Crystal & Space group & measured & Method & Result \\
\hline
hexagonal ZrP$_2$ & #191 & ZrP2 (Pnma): volume = 16.69 Å³/atom (diffraction) & DFT (LDA) & atomic volume 15.7 A^3/atom \\
trigonal MoNbCN & #156 & - & DFT-PBEsol & DOS near E$_F$ (about ±0.2 eV) 0.186 states/eV per atom; Fermi-surface average of v$_F$ 3.703 10⁵ m/s; polycrystalline shear modulus in the Voigt-Reuss-Hill approximation 229.8 GPa; polycrystalline Young's modulus (Hill) 565.1 GPa; elastic stiffness constant C$_{11}$ 608.5 GPa; elastic stiffness constant C$_{12}$ 231.9 GPa \\